Q: What does r²SCAN give for intermetallic Rh3Al in Pm-3m, #221?
A: The cell volume per atom is 13.7 Å^3/atom.

Task: estimate the GGA-PBE result for Ba2MgAs2 in Ibam.
Answer: cell volume per atom 32.5 Å^3/atom

Q: What does r²SCAN give for the uranium ruthenium nitride U5RuN3 in P4/mmm, #123?
A: The cell volume per atom is 16.7 Å^3/atom.

Task: estimate the r²SCAN result for the silver copper fluoride AgCuF3 in I4/mcm, #140.
Answer: cell volume per atom 12.5 Å^3/atom

Q: What does r²SCAN give for Sr4Be3Ge3F2 in R3m?
A: The cell volume per atom is 20.6 Å^3/atom.

Q: What does rev-vdW-DF2 give for S1 Se1 W1 in P-3m1, #164?
A: The cell volume per atom is 19.3 Å^3/atom.

Q: What does r²SCAN give for Ca2LaH7 in P3m1?
A: The cell volume per atom is 12.5 Å^3/atom.

Task: estimate the r²SCAN result for the potassium lithium thallium chloride K2LiTlCl6 in Fm-3m, #225.
Answer: cell volume per atom 26.6 Å^3/atom

Q: What does GGA-PBE give for intermetallic EuPt2 in Fd-3m, #227?
A: The cell volume per atom is 19.7 Å^3/atom.
Measurements on it find a volume of 19.25 Å³/atom (diffraction).

Q: What does r2SCAN+rVV10 give for F1 O2 Os1 in C2, #5?
A: The cell volume per atom is 11.7 Å^3/atom.

Q: What does r²SCAN give for intermetallic ZrFeCo2 in Fm-3m, #225?
A: The cell volume per atom is 14.0 Å^3/atom.

Q: What does r2SCAN+rVV10 give for antifluorite K2O?
A: The cell volume per atom is 21.1 Å^3/atom.
Measurements on K2O (Fm-3m) find a volume of 22.22 Å³/atom (diffraction).

Q: What does r2SCAN+rVV10 give for Be1 H2 O2 in C2, #5?
A: The cell volume per atom is 6.9 Å^3/atom.
In experiments on Be1 H2 O2 (P212121), the volume is 7.36 Å³/atom (5 K, diffraction).

Task: estimate the GGA-PBE result for the neptunium manganese germanide NpMn2Ge2 in I4/mmm, #139.
Answer: cell volume per atom 16.8 Å^3/atom

Q: What does GGA-PBEsol give for intermetallic ScPtCu in Cmcm, #63?
A: The cell volume per atom is 16.0 Å^3/atom.

Task: estimate the r²SCAN result for YZrFe8B2 in P6/mmm.
Answer: cell volume per atom 12.7 Å^3/atom